Computed values

Calculations on SnGeSeTe (space group R3m) with DFT (PBEsol) yield a total energy with respect to the R-3m configuration with 25% unlike-atom pairs of -8.562 meV per atom. Calculations on InPd<sub>6</sub>Te (space group No. 123) with r²SCAN-L yield a cell volume per atom of 16.7 A^3/atom. With DFT (PBEsol), we obtain for CdMg<sub>3</sub>S<sub>4</sub> (space group No. 25) a calculated direct gap E<sub>g</sub>,dir of 2.515 eV. Calculations on PdNb<sub>2</sub>Se<sub>6</sub> (space group No. 12) (+0.75% (100) biaxial strain) with rev-vdW-DF2 yield a DOS near E<sub>F</sub> (about ±0.2 eV) of 0.550 states/eV per atom, an E<sub>strain</sub> of 0.442 meV per atom and a mean in-plane stress (negative in compression) of 0.507 GPa. Calculations on Sr<sub>4</sub>Cd<sub>5</sub>La (space group No. 123) with DFT (PBEsol) yield a bulk modulus B of 32 GPa. Calculations on CsCl-type PdAl (-0.8% (001) biaxial strain) with DFT-LDA yield a calculated energy gap of 0.00 eV. With revTPSS, we obtain for Ag<sub>2</sub>Te<sub>2</sub>Se (space group No. 12) a DOS near E<sub>F</sub> (about ±0.2 eV) of 0.540 states/eV per atom. Calculations on MnPt4Fe5 (space group P4/m) with r2SCAN meta-GGA yield a DOS near E<sub>F</sub> (about ±0.2 eV) of 0.562 states/eV per atom, a spin polarization P close to the Fermi level of -52.17 % and a maximum spin magnetic moment on a single atom of 3.824 Bohr magnetons. With BEEF-vdW, we obtain for GaAlNSb (space group Cm) (Cm order with 58% unlike pairs) (remark: doubtful: a label or description may not fit the structure that was computed) a DOS near E<sub>F</sub> (about ±0.4 eV) of 0.185 states/eV per atom. With PET-OMat-S (machine-learned potential), we obtain for Pb<sub>4</sub>Ge<sub>3</sub>Sn (space group No. 35) ((100)-plane biaxial strain: +3%, cell clamped out of plane) (remark: doubtful: it relaxed to a cell whose proportions differ from the given one's by over 8%) an E<sub>strain</sub> of 13.96 meV per atom and a mean in-plane stress (negative in compression) of 1.986 GPa. With PET-OMat-S (machine-learned potential), we obtain for KNa4Br5 (space group Immm) a bulk modulus B of 17 GPa. With PET-OMat-S+D3(BJ) (machine-learned potential), we obtain for C<sub>5</sub>H<sub>5</sub>BrClN (space group No. 29) (2 GPa) (remark: doubtful: it relaxed to a cell whose proportions differ from the given one's by over 8%; without LO-TO splitting) a highest Γ-point phonon frequency of 3183 cm-1. With DFT (PBEsol), we obtain for URuGa<sub>5</sub> (space group No. 123) (remark: not the ground state) a ΔE<sub>f</sub> of -0.33 eV per atom. With rVV10, we obtain for HfS$_2$Se$_2$Ta (space group P-3m1, trigonal) (remark: without LO-TO splitting) a highest Γ-point phonon frequency of 323 cm-1. Calculations on Ti<sub>3</sub>Pd<sub>2</sub>PtIn<sub>3</sub> (space group No. 189) (uniaxial [0001] strain of +3.6%) with HSE06 hybrid DFT (remark: doubtful) yield a cell volume per atom of 17.9 A^3/atom. With MGGAC, we obtain for SnPbSi<sub>4</sub>CGe<sub>5</sub> (space group No. 146) a calculated energy gap of 0.00 eV. As measured, Ar (fcc, Fm-3m) at ambient pressure has a band gap of 14.2 eV. Calculations on hexagonal close-packed argon (4 GPa) with DFT-LDA yield a calculated energy gap of 8.98 eV. Calculations on AgTlGeF6 (space group F-43m) with DFT (PBEsol) yield a bulk modulus B of 47 GPa. With HSE06 hybrid DFT, we obtain for Zr4Rh4Sb3As (space group P-43m) a cell volume per atom of 20.0 A^3/atom. When SO2 (Aea2) is measured, the volume is 18.45 Å³/atom (143 K, diffraction). With vdW-DF2, we obtain for sulfur dioxide (SO<sub>2</sub>) (space group No. 225) a cell volume per atom of 11.3 A^3/atom. Calculations on CrRu<sub>3</sub> (space group No. 25) with HSE03 yield a calculated energy gap of 0.00 eV. With PET-OMAD-S (machine-learned potential), we obtain for Na<sub>2</sub>Cd<sub>2</sub>AsP (space group No. 115) (remark: without LO-TO splitting) a highest Γ-point phonon frequency of 251 cm-1. With DFT (PBEsol), we obtain for Nb<sub>3</sub>Co<sub>2</sub>RuSi<sub>3</sub> (space group No. 156) a DOS near E<sub>F</sub> (about ±0.2 eV) of 0.723 states/eV per atom. With r²SCAN+D3(BJ), we obtain for C6H14Fe2N4O4Te2 (space group P-1) a cell volume per atom of 11.7 A^3/atom.